With optB88-vdW, we obtain for HfSiC2 (space group P3m1) a theoretical energy band gap of 1.20 eV. With r2SCAN+D4, we obtain for rock-salt rubidium chloride (space group Fm-3m) a theoretical energy band gap of 5.59 eV. When it is measured, the band gap is 8.2 eV (NaCl type). Calculations on Ga2S3 (space group C2/m) with HSE06@PBE yield a theoretical energy band gap of 1.46 eV. In experiments on Ga2S3 (monoclinic, Cc), the band gap is 3.05 eV (single crystal, 300 K, thermoreflectance). Calculations on NaInSe2 (space group R-3m) ((0001) in-plane biaxial strain of -3.6%) with PBE+D3(BJ)+SOC yield a theoretical energy band gap of 0.89 eV. With LDA (VWN), we obtain for B1 lanthanum monosulfide a theoretical energy band gap of 0.00 eV. Experimentally, it has a band gap of 0 eV (a metal, no gap). With HSE06, we obtain for rock-salt zinc(II) oxide (space group Fm-3m) a theoretical energy band gap of 2.54 eV. Experiment gives ZnO (phase not stated) a band gap of 3.37 eV (bulk literature value). Calculations on 2H-copper indium oxide with r2SCANh yield a theoretical energy band gap of 1.45 eV. Calculations on beta-cristobalite SiO2 (space group I-42d) (at 8 GPa) with r2SCAN yield a theoretical energy band gap of 7.25 eV. In experiments on SiO2 (phase not stated) at ambient pressure, the band gap is 9.0 eV (300 K). With PBE, we obtain for Cd3SnTe4 (space group P4/mmm) a theoretical energy band gap of 0.00 eV. With PBEsol, we obtain for cubic BaF2 (space group Fm-3m) (-2% biaxial strain in the (111) plane) a theoretical energy band gap of 6.80 eV. As measured, unstrained BaF2 (cubic fluorite, Fm-3m) has a band gap of 11.0 eV. Calculations on gamma-magnesium orthosilicate ((001) in-plane biaxial strain of +0.8%) with HSE06@PBE yield a theoretical energy band gap of 6.82 eV. Experiment gives unstrained Mg2SiO4 (forsterite, olivine, Pnma) a band gap of 8.8 eV (approximate). With PBE, we obtain for Nb2VCN2 (space group I4mm) a theoretical energy band gap of 0.00 eV. With MS2, we obtain for ZrNb3C4 (space group Pmmm) a theoretical energy band gap of 0.00 eV. Calculations on Hf2CuAl (space group P4/mmm) (with the lattice vectors of Ti2CuAl) with PBE yield a theoretical energy band gap of 0.00 eV. With GLLB-SC, we obtain for zinc-blende ZnS (space group F-43m) (+1.5% uniaxial strain along [111], other dimensions held) a theoretical energy band gap of 3.64 eV. Experiment gives unstrained ZnS (β, F-43m) a band gap of 3.6 eV (0 K). With GW (G₀W₀@PBEsol), we obtain for In2AlPAs2 (space group I-4m2) a theoretical energy band gap of 1.29 eV.